compound & symmetry & case & theory & remark & result & measured \\
\hline
ZrTaC$_{2}$ & R-3m, no. 166 & 1 + 1 superlattice & r2SCAN & - & bulk modulus 283 GPa & - \\
Cr$_{2}$TiTe$_{2}$Se$_{2}$ & Cm, no. 8 & 1 + 1 superlattice & PBEsol+DMFT & - & maximum dynamically screened moment of a d shell in the paramagnetic state 3.857 Bohr magnetons; maximum instantaneous local moment of a d shell 4.007 Bohr magnetons & - \\
Heusler NbCo$_{2}$Al & Fm-3m, no. 225 & - & WC & - & DOS within ~0.4 eV of E$_{F}$ 0.481 states/eV per atom; spin polarization near E$_{F}$ 23.59 %; largest atomic spin magnetic moment 0.987 Bohr magnetons; E$_{MCA}$ (positive: easy axis, negative: easy plane) 0.000 meV atom⁻¹; magnetocrystalline anisotropy energy density (positive for an easy axis) 0.000 MJ/m³; orbital moment m$_{orb}$ of the most strongly magnetic element 0.038 Bohr magnetons & ordered moment 0.67 μB (for Co) \\
In$_{2}$AlPBi$_{2}$ & I-4m2, no. 119 & - & vdW-DF-cx & doubtful: it includes the strain energy of another functional's geometry & E$_{f}$ 0.04 eV atom⁻¹ & - \\